Formula; Symmetry; Case; Theory; Remark; Result; experiment
IrCoGeSi; No. 4; -; PBEsol; -; mean atomic volume 12.7 Å³ per atom; -
Al4SiO8; No. 12; -; MACE-MPA-0 (machine-learned potential); -; bulk modulus K 187 GPa; Al4SiO8 (mullite, Pbam): bulk modulus 166.5 GPa (single crystal, 298 K, derived from single-crystal elastic constants, resonant ultrasound spectroscopy)
GeSb2Te4; No. 166; neutral missing Te atom (next to 3 Sb and 3 Te), 28-site supercell; PBEsol; -; electronic DOS in a window of about ±0.4 eV centered on the Fermi energy 0.519 states/eV per atom; -
(0 1 0)-oriented TiGeO4 surface; No. 65; film thickness 12.9 Å; LDA; -; ionisation energy 8.08 eV; -
TaNbSb2; Imm2; (100) surface, 9.2 Å film; PBEsol; -; surface energy γ 1.98 J m⁻²; -
rhombohedral BiI3; R-3; sheet, 1 layer; PBEsol+D3(BJ); -; ionisation energy 6.49 eV; BiI3 (R-3): ionisation energy 6.3 eV (film, ultraviolet photoelectron spectroscopy)
HfO2; P-3m1; F substituting for O, 1 in 18; LDA; doubtful; "total magnetic moment per cell 0.023 μ_B; largest single-site spin moment (m_max) 0.002 μ_B"; -
Cd5SeTe4; No. 8; Te-site P (site 3 of 4), 1 out of 12; MACE-MPA-0 (machine-learned potential); -; substitution energy E_sub 0.86 eV; -
Ga4Al2SbPAs4; No. 5; -; LDA; -; mean atomic volume 22.7 Å³ per atom; -
(11-20)-oriented wurtzite BeSe surface; -; film thickness 14.6 Å; HSE03; -; CBM depth below vacuum 2.62 eV; -
Pb3CdS4; R-3m; (11-20) surface, 10.2 Å film; HSE06; -; calculated minimum direct energy gap 1.207 eV; -
(0 1 0)-oriented In4GaP4As surface; No. 8; film thickness 4.1 Å; PET-OMat-S+D3(BJ) (machine-learned potential); -; surface energy γ 0.66 J m⁻²; -
PbSnSSe; R3m; (11-20) surface, 6.3 Å film; revTPSS; doubtful: it includes the strain energy of another functional's geometry; surface energy γ 0.43 J m⁻²; -
Li4Au2SiSn; No. 160; neutral missing Sn atom, 32-site supercell; PBEsol; -; "mean radial displacement of the defect's first coordination shell (positive outward) -0.139 Å; maximum displacement of a host atom from its unrelaxed position 0.781 Å"; -
Ti2GeSi3; No. 5; -; PBEsol; -; mean atomic volume 14.2 Å³ per atom; -
L12 NiPt3; Pm-3m; -; PBEsol; -; mean atomic volume 14.0 Å³ per atom; -
Cd2PI; R3m; (11-20) surface, 6.5 Å film; PET-MAD-S 1.6 (machine-learned potential); -; surface energy γ 0.31 J m⁻²; -
(1 0 0)-oriented In2BSb3 surface; No. 44; film thickness 6.3 Å; PBEsol; -; WF 4.56 eV; -
Li4Co3OF8; Cm; Mn substituting for Co (site 2 of 3), 1 in 9; r2SCAN; -; substitution energy E_sub -1.16 eV; -
CdZnCl4; No. 12; -; PBE+D3(BJ); -; CBM effective mass 0.38 m0; -
(0 1 0)-oriented RuTeSe surface; No. 31; film thickness 6.2 Å; PBEsol; -; surface energy γ 1.18 J m⁻²; -
(11-20)-oriented GaAlSbBi surface; No. 160; film thickness 9.0 Å; HSE06+D3(BJ); -; CBM depth below vacuum 3.64 eV; -
TiTaGe2Si2; C2; (100) surface, 4.3 Å film; PBEsol; -; WF 4.44 eV; -
GdInN2; No. 166; -; PET-OMat-S (machine-learned potential); without LO-TO splitting; highest-frequency Γ mode without LO–TO splitting 501 1/cm; -
(1 1 0)-oriented zincblende NbN surface; No. 216; film thickness 13.5 Å; r2SCAN; -; surface energy γ 0.29 J m⁻²; -
Pt2SeSTe2; -; sheet; HSE06@PBE; doubtful; CBM depth below vacuum 4.72 eV; -
RbSrCO3F; -; (11-20)-oriented slab, roughly 8 angstroms thick; HSE06@PBE; -; calculated bandgap energy 5.23 eV; -
BaTiO3; No. 35; O-site Cl (6-fold site), biaxial ε∥ = +2.4% on (110), doping level 1/18; MACE-MPA-0 (machine-learned potential); -; substitution energy E_sub 2.40 eV; -
(1 0 0)-oriented HfTiO4 surface; No. 12; film thickness 10.0 Å; PBEsol; -; CBM depth below vacuum 4.01 eV; -
(10-10)-oriented InN surface; -; film thickness 6.1 Å; PBEsol; -; ionisation energy 5.24 eV; -
B1 ZrN; -; -; PW91; -; "electronic DOS in a window of about ±0.2 eV centered on the Fermi energy 0.320 states/eV per atom; mean Fermi velocity ⟨vF⟩ 10.57 10⁵ m/s"; -
HfTi3; No. 194; -; PET-OMat-S (machine-learned potential); -; ΔHf 0.02 eV per atom; -